{"formula": "intermetallic W₄CoAl₃", "sg": "Cm", "xc": "DFT-HSE06", "volume per atom [A^3/atom]": 14.9}
{"formula": "LaPtAlO₆ (lanthanum platinum aluminum oxide)", "sg": "P312", "xc": "OFR2", "volume per atom [A^3/atom]": 12.8}
{"formula": "NiP (nickel phosphide)", "sg": "Cmcm", "xc": "DFT-PBEsol", "volume per atom [A^3/atom]": 12.1, "lab value": "NiP (Pbca): volume 12.72 Å³/atom (diffraction)"}
{"formula": "Hf9Ni11", "sg": "I4/m", "case": "at 4 GPa", "xc": "DFT-HSE06", "volume per atom [A^3/atom]": 15.1}
{"formula": "CeCoNiP₂ (cerium cobalt nickel phosphide)", "sg": "P4/nmm", "xc": "DFT-PBEsol", "volume per atom [A^3/atom]": 14.1}
{"formula": "AlSnIr₂Fe₂Ti₂", "sg": "P4̄m2", "xc": "MACE-MPA-0 (machine-learned potential)", "volume per atom [A^3/atom]": 14.3}
{"formula": "Ge2SiN4", "sg": "I-42d", "case": "-2% uniaxial strain along [001]", "xc": "PET-OMAD-S (machine-learned potential)", "volume per atom [A^3/atom]": 10.6}
{"formula": "ordered Hf₀.₂₅Zr₀.₇₅N", "sg": "C2/m", "case": "[100] axis strained uniaxially by +0.75%", "xc": "DFT-r2SCAN", "volume per atom [A^3/atom]": 12.0}
{"formula": "TaVGe (tantalum vanadium germanide)", "sg": "Imma", "case": "[100] axis strained uniaxially by -1.6%", "xc": "DFT-PBEsol", "volume per atom [A^3/atom]": 14.6}
{"formula": "Zr₃SiP", "sg": "Cmcm", "xc": "PET-OMat-S (machine-learned potential)", "volume per atom [A^3/atom]": 19.8}
{"formula": "intermetallic Sc₂Rh₄ZnPb", "sg": "R3̄m", "xc": "r2SCAN+rVV10", "volume per atom [A^3/atom]": 15.7}
{"formula": "intermetallic Sc₂IrCo", "sg": "Fm3̄m", "xc": "DFT-PBEsol", "volume per atom [A^3/atom]": 15.5}